Calculated properties

tetragonal CsRbSn₄Br₁₀ [No. 97] by GGA-PBEsol → atomic volume 32.2 A^3/atom
tetragonal BaInP [No. 129] by HSE → atomic volume 33.4 A^3/atom
tetragonal PbSn₄Te₅ [No. 87] by GGA-PBEsol → atomic volume 31.6 A^3/atom
orthorhombic La₂PtPd₂ [No. 71] by r2SCAN+rVV10 → atomic volume 22.6 A^3/atom
orthorhombic SrScCuTe₃ [No. 63] by GGA-PBEsol → atomic volume 26.7 A^3/atom
orthorhombic MoNiSi [No. 62] by PET-OMat-S (machine-learned potential) → atomic volume 12.8 A^3/atom
trigonal HfTi₃As₂P₂ [No. 156] by r²SCAN → atomic volume 16.9 A^3/atom
InGa3PAs3 [P1] by PET-OMat-S (machine-learned potential) → atomic volume 24.5 A^3/atom
trigonal RbLiRhF₆ [No. 149] by r2SCAN+rVV10 → atomic volume 15.8 A^3/atom
USb [Fm-3m] by r²SCAN → atomic volume 32.3 A^3/atom [lab value: volume 29.85 Å³/atom (diffraction)]
orthorhombic CsHg₂TlTe₄ [No. 23] by GGA-PBEsol → atomic volume 39.3 A^3/atom
orthorhombic AgSe₂TaO₇ [No. 63] by r2SCAN+D3(BJ) → atomic volume 13.8 A^3/atom [lab value: volume 13.96 Å³/atom (293 K, diffraction)]
triclinic ZnCd₃Hg₂S₄Se₂ [No. 1] by Stillinger-Weber (force field) → atomic volume 25.0 A^3/atom
La3Ni2N3SbP [Cmcm] by GGA-PBEsol → atomic volume 16.6 A^3/atom
orthorhombic BaGeAsP [No. 24] by GGA-PBEsol → atomic volume 26.5 A^3/atom
orthorhombic Ag₂Cu [No. 69] by r²SCAN → atomic volume 15.4 A^3/atom